Calculated properties

r2SCAN gives Ir3Ge7 in Im-3m, cubic a density of 10.92 g/cm³, an energy above competing phases of 8 meV/atom, a cohesive energy of 5.07 eV/atom and a states at Fermi level of 0.07 per eV per atom.
r2SCAN gives Y2Ta3Ge4 in P41212, tetragonal a net magnetic moment of 0.00 μB per atom.
HSE06 predicts that silicon disulfide in C2/c, monoclinic has a calculated band gap of 4.15 eV.
r2SCAN predicts that Pt6AlPb in I4/mmm has a net magnetic moment of 0.00 μB per atom.
r2SCANh gives KGe2N3 in Cmc21 a formation energy of -0.27 eV per atom.
PBEsol gives HfNbN2 in R-3m, rhombohedral a density of 11.40 g/cm³, an energy above competing phases of 57 meV/atom and a states at Fermi level of 0.21 per eV per atom.
learned potential, on a structure that it relaxed and DFT didn't gives the Pd4GaAl4 (0001) surface in R-3m, rhombohedral (slab: large) an adsorption energy of CO by a learned potential, on a structure that it relaxed and DFT didn't of -0.22 eV.
PBEsol gives the TiTaAuN (0001) surface in P-3m1, trigonal a surface energy of 1.13 J/m².
r2SCAN+rVV10 gives Si2O(BO3)2 in Cm, monoclinic a net magnetic moment of 0.00 μB per atom.
G₀W₀@r2SCAN predicts that Na6Nb5SbF36 in P1 has a calculated band gap by G0W0 of 10.23 eV.
r2SCAN+rVV10 predicts that the Pd3Pb3Bi4 (41-50) surface in R-3, rhombohedral has a surface energy of 0.66 J/m².
BEEF-vdW, on RPBE's structures gives the (101) surface of Pt2Si in I4/mmm an adsorption energy of C by BEEF-vdW of 4.05 eV, an adsorption energy of CH3 by BEEF-vdW of 0.70 eV and an adsorption energy of C less that of CH3 by BEEF-vdW of 3.35 eV.
r2SCAN+rVV10 gives Zn2Al2Te5 in C2, monoclinic a shear modulus of 22 GPa and a Young's modulus of 55 GPa.
r2SCAN gives Co8Al7 in P4/m, tetragonal a density of 6.43 g/cm³, an energy above competing phases of 19 meV/atom, a cohesive energy of 4.68 eV/atom and a states at Fermi level of 0.28 per eV per atom.
r2SCAN predicts that Ta2W5 in C2/m, monoclinic has a volume of 16.4 Å³ per atom.
r2SCAN predicts that half-Heusler ZrPdSn has a net magnetic moment of 0.00 μB per atom.
HSE06, as a correction to r2SCAN+rVV10 gives the (010) surface of AgMoO2(AsO4) in Pna21 an ionisation energy by HSE06 of 8.60 eV.
r2SCAN+rVV10 gives KNaSi2O5 in P-1, triclinic a density of 2.62 g/cm³, an energy above competing phases of 56 meV/atom and a cohesive energy of 5.61 eV/atom.
r2SCAN predicts that Ag2MgGeS4 in I-4, tetragonal has an electrons' distance to the next band at their edge of 1.40 eV, a holes' least distance to the next band, among the states near their edge of 0.15 eV, a hole mass in the lightest direction of 1.95 mₑ, a hole mass in the heaviest direction of 2.24 mₑ, a distance from the holes' edge to the other spin's of 0.00 eV and a holes' distance to the next band at their edge of 0.21 eV.
r2SCAN gives Sc2GaTe in Cmcm, orthorhombic a shear modulus of 43 GPa and a Young's modulus of 107 GPa.
r2SCAN+rVV10 predicts that CsNO3 in R3m has a net magnetic moment of 0.00 μB per atom.
r2SCAN+rVV10 predicts that RbNaBa5Sc4Sn4 in I4mm has a calculated band gap of 0.00 eV.
r2SCAN+rVV10 predicts that the (301) surface of K2Ba6Ge4Te5 in C2 (remark: may be polar) has a surface energy of 0.47 J/m².
r2SCAN+rVV10 predicts that the CsAgHfTe3 (110) surface in P21/m, monoclinic has a surface energy of 0.44 J/m².
r2SCAN predicts that the Ba4Ni3O10 (010) surface in Cmce, orthorhombic (on: anion) has an adsorption energy of H on an anion of -1.64 eV.
r2SCAN+U predicts that Ni2ThO4 in P4/nmm, tetragonal has a net magnetic moment of 0.00 μB per atom.
r2SCAN gives LaYTeO6 in P212121 an elongation of the equilibrium shape of 1.1, a flatness of the equilibrium shape of 1, a share of the equilibrium shape on its main form of face of 26 %, a mean surface energy of the equilibrium shape of 1.09 J/m², a formation energy of a 5 nm particle of -2.614 eV per atom and a sphericity of the equilibrium shape of 0.94.
r2SCAN predicts that BaPtGaO in P4/nmm, tetragonal has a density of 9.01 g/cm³, an energy above competing phases of 21 meV/atom, a cohesive energy of 5.06 eV/atom and a states at Fermi level of 0.19 per eV per atom.
the study of adsorption in HSE06 (starting from r2SCAN+rVV10's structures) predicts that the (4-3-11) surface of KBe6IBr12 in R-3 has an adsorption energy of CO by HSE06 of -0.65 eV.
r2SCAN+D4 predicts that Hg3Bi2Sb2 in R3m, rhombohedral has a shear modulus of 12 GPa and a Young's modulus of 31 GPa.
r2SCAN predicts that VMoO5 in Pnma (remark: the magnetic order is undecided) has a largest atomic moment of 0.55 μB, a magnetisation of 0.13 T and a lead of parallel spins over the best other order of 1 meV per magnetic atom. Experimentally, VMoO5 (P4/n) has an ordered moment of 0.41 μB (for V, 2 K, neutron powder diffraction).
HSE06 gives Sr3Ga2O6 in I4/mmm, tetragonal a net magnetic moment of 0.00 μB per atom.